InSc2O (P6_3/mmc, #194) / r2SCAN / V/N: 16.8 Å³/atom
Ag4SrGe2 (Cmmm, #65) / r2SCAN / V/N: 20.4 Å³/atom
cubic antiperovskite BiCa3N / r²SCANh / V/N: 23.3 Å³/atom [measured: volume = 23.36 Å³/atom (diffraction)]
PdTeI (P42/mmc) / r²SCAN+rVV10 / V/N: 29.3 Å³/atom
RhScSi2 (Pnma, #62) / r2SCAN / V/N: 15.1 Å³/atom [measured: volume = 15.06 Å³/atom (diffraction)]
Ti3Bi2 (R-3m) / r2SCAN / V/N: 21.6 Å³/atom
ZnGeAsP (I2_12_12_1, #24) / r2SCAN / V/N: 21.2 Å³/atom
Hf2(CN2)N2 (P-3m1) / r2SCAN / V/N: 12.3 Å³/atom
Sc2Ni3Be (P63/mmc) / r2SCAN / V/N: 13.1 Å³/atom
Ni3Pr2Ge5 (Ibam, #72) / r2SCAN / V/N: 17.3 Å³/atom
Sn4Ti6Ho (R-3m, #166) / r²SCAN+rVV10 / V/N: 19.9 Å³/atom
Co6Fe5Mn (Immm, #71) / r2SCAN / V/N: 11.5 Å³/atom
Mo5Ta7 (Cmmm, #65) / r2SCAN / V/N: 16.9 Å³/atom
Y4MgCo (F-43m) / r2SCAN / V/N: 26.5 Å³/atom
B20 NiSi (P213) / PBEsol / V/N: 11.2 Å³/atom [measured: NiSi (Pnma): volume = 12.15 Å³/atom (diffraction)]
Sr2CaSn5 (Cmcm) / r2SCAN / V/N: 30.5 Å³/atom